Simulation summary

fluorite-type BaCl2 was studied in HSE06, where its calculated electronic band gap equals 6.9 eV.
Within PBEsol with the coupling to phonons, LiCuAs (space group P4/nmm) is found to have an electronic heat capacity coefficient γ_el of 2.90 mJ/(mol K²).
Within an optimally tuned hybrid (PBE-based, with a spin-orbit correction), K2ZnGeSe4 (space group I-4) is found to have a calculated difference between the minimum direct gap and the fundamental gap with the optimally tuned hybrid functional of 0.00 eV.
Li2CoRhO4 (space group R-3m) (NSP calculation) was studied in r²SCAN+rVV10, where its density equals 5.76 g/cc and its cohesive energy (E_coh) equals 4.76 eV/atom.
PbBeF4 (space group I-42m) was studied in r2SCAN, where its optical dielectric constant calculated with r2SCAN equals 2.63.
Rb2ZrAs2 (space group I-42d) was studied in r²SCAN+rVV10, where its net spin moment equals 0.0 Bohr magnetons per atom.
ZrO(C4O4) (space group P4/m) was studied in r²SCAN+rVV10, where its minimum optical vibrational frequency equals -64 cm-1 and its wavenumber of the highest vibrational mode at the Brillouin zone center with TO–LO splitting equals 1872 cm-1.
Within r2SCAN, HfOCl2 (space group Immm) is found to have an optical dielectric constant calculated with r2SCAN of 3.68.
Within G0W0 with the Wannier-Mott model (from r²SCAN), W2PSe4Cl3 (space group R3) is found to have a lowest direct excitonic transition energy from G₀W₀ and the Bethe–Salpeter equation of 1.95 eV.
Pb2MgTeO6 (space group R3) was studied in DD-r²SCANH with spin-orbit coupling, where its calculated electronic band gap equals 4.7 eV.
Within r²SCAN+rVV10, Ta2O4IBr (space group Amm2) is found to have an enthalpy of formation of -2.5 eV/atom.
Zn2Si2O3(BO3)2 (space group P-4) was studied in r²SCAN, of the electrons alone, at long wavelengths, where its refractive index anisotropy (Δn) equals 0.013 and its refractive index equals 1.552.
Within r²SCAN+rVV10, Cs2MoS4 (space group Pnma) is found to have a mean atomic volume of 33 Å³/atom. Experimentally, it has a volume of 33.24 Å³/atom (diffraction).
Within r2SCAN, SnTe2 (space group P-3m1) is found to have a mean atomic volume of 34 Å³/atom.
Ru2OsIr3Be2 (space group P4/mmm) was studied in r2SCAN, where its net spin moment equals 0.0 Bohr magnetons per atom.
Within Boltzmann equation in r²SCAN, Th2N2Se (space group P-3m1) (temperature: 300) is found to have a mean phonon thermal conductivity at 300 K calculated with the r2SCAN functional of 15.3 W/m·K.
Within HSE06, BaPb2I6 (space group P-62m) is found to have a calculated direct band gap of 2.42 eV.
Within r2SCAN, alpha-NaAlO2 is found to have a mean atomic volume of 9 Å³/atom.
Within r2SCAN, Li10Sc3TeBr17 (space group P2/m) is found to have a mean atomic volume of 25 Å³/atom.
Within r²SCAN+rVV10, ZnSb2 (space group Pna21) is found to have an enthalpy of formation of 0.0 eV/atom.
Within r²SCAN+rVV10, ThAsN (space group P4/nmm) is found to have a net spin moment of 0.0 Bohr magnetons per atom.
LiLuO2 (space group R-3m) was studied in HSE06, where its mean atomic volume equals 12 Å³/atom.
Within r²SCAN+rVV10, NbOBrCl (space group C2) is found to have a net spin moment of 0.0 Bohr magnetons per atom.
CsCdScSe3 (space group Cmcm) was studied in r2SCAN, where its calculated Kane energy E_P of the lowest direct interband transition equals 0.47 eV.
Within r²SCAN, of the electrons alone, at long wavelengths, CoAlO3 (space group R3c) is found to have a refractive index of 2.591 and a refractive index anisotropy (Δn) of 0.094.
SrAl3Si (space group P4/mmm) was studied in linear response in PBEsol, where its λ equals 0.56.
Within r²SCAN+rVV10, KSrBr3 (space group R-3) is found to have an enthalpy of formation of -2.2 eV/atom.
Within r2SCAN, NaAs3F10 (space group P63) is found to have an enthalpy of formation of -2.4 eV/atom.
Within HSE06, CsNb(PO4)2 (space group C2/m) is found to have a calculated direct band gap of 4.35 eV.
RbAgBr2 (space group Cmcm) was studied in r²SCAN+rVV10 with independent particles and HSE06's gap, where its ion-clamped dielectric constant within the independent-particle approximation (IPA) equals 3.32, its Abbe number (ν_d) equals 20.3, its polarization-dependent absorption edge shift equals 0.37 eV, its photovoltaic efficiency limit for an absorber thickness of 500 nm equals 2.0 % and its optical absorption coefficient α at 589 nm equals 0.00 per μm.
Bi2Po2Te (space group R-3m) was studied in optB86b-vdW, where its net spin moment equals 0.0 Bohr magnetons per atom.
Within r²SCAN+rVV10, AgCuI2 (space group I-42d) is found to have an effective hole mass m_h* along the direction of largest mass of 0.96 m0, a VB1–VB2 splitting at the VBM of 0.02 eV, a smallest splitting between the lowest and next conduction bands near the conduction band minimum of 1.51 eV and a closest approach in energy of the top valence band to the next lower band around the VBM of 0.00 eV.